First-principles data

CSi3O8 in P3 / DFT-PBE / cell volume per atom: 13.6 Å^3/atom
Pa$_{3}$Sb$_{4}$ in I$\bar{4}$3d, +1% strain applied along the [110] axis / DFT (r2SCAN) / cell volume per atom: 27.4 Å^3/atom
zincblende GeSn / GFN1-xTB (tight binding) / cell volume per atom: 28.3 Å^3/atom
BiO$_{3}$Sc in R3c / DFT-PBE / cell volume per atom: 14.1 Å^3/atom [lab value: BiO3Sc (C2): volume 13.73 Å³/atom (diffraction)]
AlCuIr in P3m1 / PET-OMat-S (machine-learned potential) / cell volume per atom: 13.9 Å^3/atom
NNb$_{2}$OP in P2/m / DFT-PBEsol / cell volume per atom: 17.3 Å^3/atom
O$_{8}$Sn$_{7}$Zn in Pmm2 / r2SCAN+D3(BJ) / cell volume per atom: 17.2 Å^3/atom
LuO$_{3}$Y in P3m1 / BLYP / cell volume per atom: 13.6 Å^3/atom
CuIn5S4Se4 in Cmm2, -3% uniaxial strain along [010] / DFT-PBE / cell volume per atom: 27.0 Å^3/atom
MgZnGe2O6 in R3, +1.6% uniaxial strain along [0001] / rigid-ion Morse (force field) / cell volume per atom: 9.9 Å^3/atom
AgBrINa in R3m / MACE-MPA-0 (machine-learned potential) / cell volume per atom: 29.5 Å^3/atom
CHf$_{5}$N$_{4}$ in I4/m / DFT (LDA) / cell volume per atom: 11.3 Å^3/atom